Simulation summary

At the r²SCAN level, Mg3ZnCd2S3Se3 in Cm (-1.5% uniaxial strain along [010]) shows a longest S bond length in the first coordination shell of 2.574 Å and a strain averaged over the two transverse directions of 0.502 %.
According to rev-vdW-DF2, NbSe₂Te₂W in P-6m2 (uniaxial [11-20] strain of -0.5%) has a cell volume per atom of 23.4 Å³/atom.
At the WC level, Sr2InTaO6 in I4/m shows a calculated bandgap energy of 4.20 eV. Experiment gives Sr2InTaO6 (P21/c) a band gap of 3.84 eV (powder, diffuse reflectance).
According to PET-OMat-S+D3(BJ) (machine-learned potential), BrClHf₂N₂ in Pmm2 (remark: without LO-TO splitting) has a top zone-centre optical mode of 681 cm^-1.
According to LDA, fluorite O₂Pr in Fm-3m has a magnetic moment of 0.33 μB/atom.
According to r²SCAN, La₃O₈SnV in Cmcm has a magnetic moment of 0.00 μB/atom.
At the GFN1-xTB (tight binding) level, B₃GaN₂P₂ in P3m1 shows a lowest zone-center optical phonon frequency (negative if imaginary) of 119.5 cm^-1.
According to PBE, Ba₂O₉SrTi₃ in Cm (+1% biaxial strain in (001), no Poisson relaxation) has a strain energy of 1.790 meV/atom and an average in-plane stress (tensile positive) of 2.543 GPa.
At the LDA level, Co₄NiSi₁₀ in R-3m ((10-10) plane strained biaxially by +1.6%) shows a DOS near EF (about ±0.4 eV) of 0.281 states/eV per atom, a strain energy of 6.179 meV/atom and an average in-plane stress (tensile positive) of 4.957 GPa.
At the HSE06 level, MnTe in Cmcm shows a maximum atom-resolved spin moment of 4.359 μ_B. Experiment gives MnTe (hexagonal NiAs type, P63/mmc) an ordered moment of 4.8 μB (for Mn, neutron diffraction).
According to LDA, Ge₄Ni₃Pd in Pm ((010) plane strained biaxially by -1.6%) has a DOS near EF (about ±0.2 eV) of 0.277 states/eV per atom, a strain energy of 2.992 meV/atom and an average in-plane stress (tensile positive) of -2.303 GPa.
According to PBE, Li2NbAsO6 in R3 has a C33 of 111.9 GPa, a C44 of 16.63 GPa, a Poisson's ratio from the Hill-averaged bulk and shear moduli of 0.311, a polycrystalline longitudinal sound velocity of 5.569 km s⁻¹, a speed of sound (shear waves, polycrystal) of 2.918 km s⁻¹ and a Debye temperature from elastic constants of 441.2 K.
At the SevenNet-l3i5 (machine-learned potential) level, CdGa₄O₈Zn in F-43m (-4.5% biaxial strain in (001), no Poisson relaxation) shows a strain energy of 56.30 meV/atom and an average in-plane stress (tensile positive) of -19.40 GPa.
At the MACE-MPA-0 (machine-learned potential) level, Te₃Zr₂ in R-3 (uniaxial [0001] strain of +1%) shows a strain energy of 0.505 meV/atom and an applied uniaxial stress (σ > 0 for tension) of 0.566 GPa.
At the PBE+U level, Mn₂Na₇O₆Rb in C2/m shows a calculated Eg sampled on the k-grid (possibly larger than the full-zone gap, set to 0 when less than 0.1 eV) of 0.47 eV.
According to WC, AsNb in Fm-3m has a DOS near EF (about ±0.2 eV) of 0.881 states/eV per atom, a mean Fermi velocity ⟨vF⟩ of 5.360 10⁵ m/s and an E − E(I41md) of 457.6 meV/atom.
According to r2SCANh, O₆SnSr₂Ti in I4/m has a calculated bandgap energy of 4.67 eV.
According to PBE, HgS in P6₃mc has a heat of formation of -0.14 eV per atom. Experiment gives HgS (phase not stated) a formation enthalpy of -58.2 kJ/mol (298 K).
According to HSE06, thiospinel FeIn₂S₄ has a magnetic moment of 0.57 μB/atom.
According to PBEsol, La4Ti3O12 in R-3 (-2.25% biaxial strain in the (0001) plane) has a perpendicular strain ε⊥ along the (0001) normal of 1.960 %.
At the PBE level, Ba₂O₆PbZr in P4/mmm (remark: without LO-TO splitting) shows a top zone-centre optical mode of 653 cm^-1.
At the rev-vdW-DF2 level, SbTe₂ in P-3m1 (remark: doubtful: the k-mesh, or the interpolation on it, may be too coarse) shows a DOS near EF (about ±0.2 eV) of 0.792 states/eV per atom and a mean Fermi velocity ⟨vF⟩ of 7.650 10⁵ m/s.
According to Tersoff (force field), ordered Ge₀.₇Si₀.₃ in R3m ((11-20) plane strained biaxially by -0.5%) has a strain energy of 0.636 meV/atom and an average in-plane stress (tensile positive) of -0.944 GPa.
At the LAK level, NiPd in P-6m2 shows a magnetic moment of 0.60 μB/atom.
At the r²SCAN level, Ba₂Cu₃LuO₆ in P4/mmm (-2.4% biaxial strain in (001), no Poisson relaxation) shows an average in-plane stress (tensile positive) of -9.702 GPa.
According to PBE, MgO₆V₂ in C2/m has a distance from vanadium to the closest atom in its first coordination shell of 1.643 Å and a longest V bond length in the first coordination shell of 2.104 Å.
At the PBE level, Hg₂Te₃Zn in I-4m2 shows a calculated bandgap energy of 0.00 eV.
At the PBEsol level, ordered PbS₀.₈Se₀.₂ in I-4m2 shows a heat of formation of -0.30 eV per atom.
At the PET-OMat-S (machine-learned potential) level, NbO₈Ti₃ in Immm ((001) plane strained biaxially by -1%) shows a cell volume per atom of 10.9 Å³/atom.
According to MACE-MPA-0 (machine-learned potential), SnGe6Si3 in Cm has a K0 of 71 GPa.
At the MACE-MPA-0 (machine-learned potential) level, Fe₇Ni in P-6m2 shows a K0 of 56 GPa.
According to rSCAN, Cd₂Cl₃Hg₂I₅ in Pmm2 has a mh* (harmonic average over directions) of 0.856 m_e.